Computed values

According to r²SCAN, rutile GeO₂ (temperature: 300) has a κL,c(300 K) from DFT (r2SCAN) + phonon BTE of 62.25 W m-1 K-1. As measured, GeO2 (P42/mnm) has a thermal conductivity of 52.9 W/(m K) (film, 1100 nm, along c, 300 K, time-domain thermoreflectance).

At the HSE06 level, spinel MnCr₂S₄ in Fd3̄m, No. 227 shows a HSE06 BTE mean free path Λ50 at 50% thermal conductivity accumulation at 300 K of 155.5 nm and a relative contribution of four-phonon processes to the scattering of heat-carrying modes at 300 K, from the Boltzmann transport equation with HSE06 of 4.6 %.